First-principles data

Calculations on the Cl_Se defect (next to 1 In and 3 Zn) in rhombohedral Zn3InAlSe6 (R3, no. 146) (substitution level 1/18) with r2SCAN+D3(BJ) yield a calculated largest energy gap near the Fermi level of 1.195 eV and a calculated energy separation between the highest filled and lowest empty states of 0.158 eV.
With LDA, we obtain for the Cs_Fr defect in trigonal Fr2LiAlF6 (P-3m1, no. 164) (substitution level 1/6) a calculated largest energy gap near the Fermi level of 6.383 eV and a calculated energy separation between the highest filled and lowest empty states of 6.383 eV.
Calculations on triclinic LiSnBr3 (P-1, no. 2) with r²SCAN yield a calculated largest energy gap near the Fermi level of 2.814 eV and a calculated energy separation between the highest filled and lowest empty states of 2.814 eV.
Calculations on the Se_N defect (5-fold site) in low-pressure magnesium boronitride (substitution level 1/24) with r2SCAN-L yield a calculated largest energy gap near the Fermi level of 1.139 eV and a calculated energy separation between the highest filled and lowest empty states of 0.000 eV.
Calculations on the Sn_Pb defect in monoclinic PbTi3O7 (P2_1/m, no. 11) (substitution level 1/4) with GFN1-xTB (tight binding) yield a calculated largest energy gap near the Fermi level of 1.429 eV and a calculated energy separation between the highest filled and lowest empty states of 1.429 eV.
With GGA-PBEsol, we obtain for a neutral Ca vacancy in CaLaCuTe3 (Cmcm) (36-atom cell) a calculated largest energy gap near the Fermi level of 0.735 eV and a calculated energy separation between the highest filled and lowest empty states of 0.000 eV.
With TM, we obtain for the Te_Nb defect in ferroelectric LN (R3c, no. 161) (doped with 7.14% tellurium) a calculated largest energy gap near the Fermi level of 2.219 eV and a calculated energy separation between the highest filled and lowest empty states of 0.219 eV. Experimentally, undoped LiNbO3 (R3c) has a band gap of 4.0 eV (approximate value).
Calculations on the Se_O defect (site 1 of 3) in a sheet of AsO2 (arsenic dioxide) (substitution level 1/16) with HSEsol yield a calculated largest energy gap near the Fermi level of 4.502 eV and a calculated energy separation between the highest filled and lowest empty states of 4.502 eV.
Calculations on the neutral Zn_Sn defect in monoclinic CdSnZn2O4 (Pm, no. 6) (32-atom supercell) with B1WC (remark: doubtful: a label or description may not fit the structure that was computed) yield a calculated largest energy gap near the Fermi level of 2.389 eV and a calculated energy separation between the highest filled and lowest empty states of 2.389 eV.
With r²SCAN, we obtain for the N_O defect in tetragonal BaSrCa2Sb2O (I4mm, no. 107) (substitution level 1/5) a calculated largest energy gap near the Fermi level of 0.990 eV and a calculated energy separation between the highest filled and lowest empty states of 0.000 eV.
Calculations on YSc5InN7 (Cm) with Hartree-Fock yield a calculated largest energy gap near the Fermi level of 8.664 eV and a calculated energy separation between the highest filled and lowest empty states of 8.664 eV.
With PBEsol0, we obtain for the neutral V_Mo defect (next to 4 S and 2 Se) in monoclinic WMo3S3Se5 (Cm, no. 8) (24-atom supercell) a calculated largest energy gap near the Fermi level of 1.119 eV and a calculated energy separation between the highest filled and lowest empty states of 1.119 eV.
Calculations on triclinic MgTiSiO5 (P1, no. 1) with GGA-PBEsol yield a calculated largest energy gap near the Fermi level of 2.828 eV and a calculated energy separation between the highest filled and lowest empty states of 2.828 eV.
With r²SCAN, we obtain for the B_Si defect in orthorhombic Cu2ZnSiS4 (CZSiS) (Pmn2_1, no. 31) (substitution level 1/4) a calculated largest energy gap near the Fermi level of 1.954 eV and a calculated energy separation between the highest filled and lowest empty states of 0.000 eV. In the lab, undoped Cu2ZnSiS4 (wurtz-stannite, Pmn21) shows a band gap of 3.1 eV (indirect, E parallel to c, extrapolated to 0 K).
With HSE, we obtain for monoclinic CaMgPO4F (C2/c, no. 15) a calculated largest energy gap near the Fermi level of 7.692 eV and a calculated energy separation between the highest filled and lowest empty states of 7.692 eV.
With GW (G₀W₀@PBE), we obtain for β-CuCNS (R3m, no. 160) a calculated largest energy gap near the Fermi level of 3.115 eV and a calculated energy separation between the highest filled and lowest empty states of 3.115 eV. In the lab, it shows a band gap of 3.6 eV (beta, hexagonal (rhombohedral), powder, UV-visible absorption).